Calculated properties

compound, symmetry, case, theory, remark, result, experimental value
tetragonal AgCuLa2, #123, -, GAM, -, formation enthalpy -0.09 eV/atom, -
Zn5S4Te, I-4m2, -, PET-OMAD-S (machine-learned potential), -, average volume per atom 20.8 Å³/atom, -
hexagonal AlHfSi, #189, -, PET-OMAD-S (machine-learned potential), without LO-TO splitting, highest optical phonon frequency at Γ 402 cm⁻¹, -
orthorhombic Li2Se3Sn, #44, -, LAK, -, hole effective mass m_h* harmonically averaged over directions 1.225 m_e, -
trigonal Ga2N6ScY3, #156, -, r²SCAN, -, average volume per atom 15.3 Å³/atom, -
tetragonal ordered BeS0.5Te0.5, #122, -, GGA-PBEsol, doubtful, CBM effective mass 0.34 m_e, -
tetragonal AuZn2Zr, #123, -, PET-OMAD-S (machine-learned potential), -, bulk modulus B 112 GPa, -
orthorhombic O3Sr2Zn, #62, (100) plane strained biaxially by +1%, PBE0, -, theoretical minimum direct band gap 4.941 eV, -
orthorhombic gallium monosulfide (GaS), #58, "uniaxially strained by +2% along [100], zero transverse strain", HSE, -, theoretical minimum direct band gap 2.795 eV, "unstrained GaS (P63/mmc): smallest direct gap = 2.79 eV (powder, diffuse reflectance)"
Pt3Pd, Cmmm, on the lattice of Pt3Cu, r²SCAN, -, ⟨d_NN⟩ 2.723 Å; mean Pd-site bond distance (CN = 12) 2.735 Å, -
tetragonal IrV, -, -, r²SCAN, -, "near-Fermi-level density of states (DOS, window half-width ≈ 0.2 eV) 1.035 states/eV per atom; mean Fermi velocity ⟨v_F⟩ 4.553 10⁵ m/s", -
tetragonal Ge2O8TaY, #119, -, SCAN, -, hole effective mass m_h* harmonically averaged over directions 2.652 m_e, -